- InGaSSe (P2/m), (100) surface, 9.4 Å film: r2SCAN meta-GGA calculated energy band gap 0.0 eV
- Ta2W (P-3m1), (0001) surface, 8.5 Å film: HISS calculated energy band gap 0.0 eV
- Sn2PtS6 (C2/m), two-dimensional crystal, 1 layer: HSE12 calculated energy band gap 2.8 eV
- (1 0 0) Ba2HgSb2 surface (Cmc21), 4.9 Å film: HSEsol calculated energy band gap 1.6 eV
- (1 1 0) Ta3Cr surface (P4/mmm), 4.5 Å film: HSE06 hybrid DFT calculated energy band gap 0.0 eV
- (1 1 0) Mg2ZrRh surface (P4mm), 9.2 Å film: HSE06 hybrid DFT calculated energy band gap 0.0 eV
- Sr2Ni2SnSi3 (Cm): SOGGA11 calculated energy band gap 0.0 eV
- H2Cd2O3 (P-3m1): evGW0@r2SCAN calculated energy band gap 2.3 eV
- SbSeCl (P21/m), two-dimensional crystal, 2 layers: HSE12s calculated energy band gap 1.6 eV
- (1 0 1) VMo4GeSi2 surface (I4/mcm), 6.5 Å film: HSEsol calculated energy band gap 0.0 eV
- (0 1 0) Pb5HgTe6 surface (C2/m), 20.3 Å film: r2SCAN meta-GGA calculated energy band gap 0.3 eV
- (1 1 0) VNi2Ga surface (Fm-3m), 4.0 Å film: HSE06 hybrid DFT calculated energy band gap 0.0 eV
- NaCaClBr2 (Cmcm), (100) surface, 8.2 Å film: HSEsol calculated energy band gap 4.7 eV
- CaRuSn (P4/nmm): HISS calculated energy band gap 0.0 eV
- (0 0 1) Ti2VSi6 surface (C222), 19.4 Å film: DFT-LDA calculated energy band gap 0.0 eV
- Li2SrSe2 (P-3m1): DFT (PBEsol) calculated energy band gap 2.8 eV
- Ir3Rh5 (P4/mmm), (110) surface, 9.5 Å film: DFT (PBEsol) calculated energy band gap 0.0 eV
- Hf2AlN (R-3m): HISS calculated energy band gap 0.0 eV
- (0 1 0) MgInBr3 surface (Pnma), 5.9 Å film: DFT (PBEsol) calculated energy band gap 3.2 eV
- Pb2SeTe (P4/nmm), (110) surface, 9.4 Å film: HSE06 hybrid DFT calculated energy band gap 1.1 eV; vs measured: bulk PbSe0.5Te0.5 (alloy, Fm-3m): band gap 0.3 eV (300 K, optical gap)
- Y6Sb5Se (C2/m): HSE03 calculated energy band gap 0.0 eV
- Ta3TiMn8Al4 (Pm-3m): DFT (PBEsol) calculated energy band gap 0.0 eV
- (1 1 0) Ti2WCu surface (P4/mmm), 6.7 Å film: HSE06 hybrid DFT calculated energy band gap 0.0 eV
- Ag4TiTe4 (I-42m): optB88-vdW calculated energy band gap 0.9 eV